DFT results

[r2SCAN meta-GGA] LiSi2N3 [Cmc21]: theoretical minimum direct band gap = 6.19 eV
[DFT (PBEsol)] ZnGaHfN3 [Cc]: theoretical minimum direct band gap = 2.88 eV
[HSE06 hybrid DFT] tellurium trioxide (TeO3) [P-31c]: theoretical minimum direct band gap = 2.46 eV, bandgap calculated with spin–orbit coupling (SOC) = 2.46 eV [experimental value: TeO3 (VF3-type rhombohedral (phase I, beta-TeO3), R-3c): band gap = 3.25 eV (powder)]
[HSE06 hybrid DFT] SrThN2 [R-3m]: theoretical minimum direct band gap = 1.90 eV
[HSE06 hybrid DFT] AlV3O9 [C2/c]: theoretical minimum direct band gap = 3.90 eV
[HSE06 hybrid DFT] Al5WO9 [P-3]: theoretical minimum direct band gap = 1.14 eV
[r2SCAN meta-GGA] calcium plumbate (Ca2PbO4) [Pbam]: theoretical minimum direct band gap = 2.20 eV
[HSE06 hybrid DFT] zinc sulphide (ZnS) [Pbam]: theoretical minimum direct band gap = 3.47 eV [experimental value: ZnS (zinc blende, F-43m): band gap = 3.7 eV]
[HSE06 hybrid DFT] PdHf3O8 [P1]: theoretical minimum direct band gap = 2.91 eV
[HSE06 hybrid DFT] copper(I) tetracyanoborate (CuBC4N4) [P-43m]: theoretical minimum direct band gap = 4.98 eV
[HSE06 hybrid DFT] Cd3InNS3 [Pmn21]: theoretical minimum direct band gap = 1.67 eV, bandgap calculated with spin–orbit coupling (SOC) = 1.67 eV
[HSE06 hybrid DFT] CaZnHf2O6 [R-3]: theoretical minimum direct band gap = 5.94 eV, bandgap calculated with spin–orbit coupling (SOC) = 5.77 eV
[HSE06 hybrid DFT] HgCdS2 [Pna21]: theoretical minimum direct band gap = 1.32 eV, bandgap calculated with spin–orbit coupling (SOC) = 1.31 eV
[HSE06 hybrid DFT] CaHfO3 [R-3]: theoretical minimum direct band gap = 6.74 eV, bandgap calculated with spin–orbit coupling (SOC) = 6.66 eV
[HSE06 hybrid DFT] Tl3Ga5O12 [Cm]: theoretical minimum direct band gap = 2.38 eV, bandgap calculated with spin–orbit coupling (SOC) = 2.31 eV
[r2SCANh] Rb2K2Ge9 [I4mm]: theoretical minimum direct band gap = 1.92 eV, theoretical density = 3.60 g/cm3, energy above the lowest-energy combination of other phases = 42 meV/atom
[HSE06 hybrid DFT] Mg2NiO4 [P4122]: theoretical minimum direct band gap = 3.27 eV
[HSE06 hybrid DFT] In4GaN5 [Cmc21]: theoretical minimum direct band gap = 1.05 eV, bandgap calculated with spin–orbit coupling (SOC) = 1.05 eV [experimental value: Ga0.2In0.8N (alloy, P63mc): band gap = 0.98 eV (film, 10 K, photoluminescence)]